First-principles data

## orthorhombic ordered W0.5Mo0.5S2 (No. 25)
DFT-HSE06 results
theoretical band-gap energy: 1.78 eV
measured: W0.5Mo0.5S2 (alloy, P63/mmc): band gap = 1.4 eV (photoluminescence at ambient conditions)

## Y2(CN2)3 (C2/m)
DFT-r2SCAN results
E_form: -0.92 eV/atom

## orthorhombic SiO2 (silica) (No. 33)
r2SCAN+rVV10 results
volume per atom: 16.0 Å3/atom
measured: SiO2 (P3121): volume = 12.62 Å³/atom (diffraction)

## elpasolite CLYC (No. 225)
r2SCAN+rVV10 results
static εr: 8.3

## orthorhombic Bi2Li4O5 (No. 63)
DD-r2SCANH with spin-orbit coupling results
theoretical band-gap energy: 3.52 eV

## orthorhombic Pd2Lu7Te2 (No. 44)
DFT-r2SCAN results
calculated density: 10.05 g cm⁻³
formation energy with respect to competing phases: -12 meV per atom
cohesive energy (E_coh): 4.79 eV/atom
electronic DOS g(EF): 0.77 per eV per atom

## hexagonal Cu2Dy2As (No. 194)
DFT-r2SCAN results
E_form: -0.82 eV/atom

## orthorhombic ZrBr2Cl (No. 63), wavelength: 633, thickness: 10
r2SCAN+rVV10, from the optical spectrum results
plasma frequency of the conduction electrons: 2.62 eV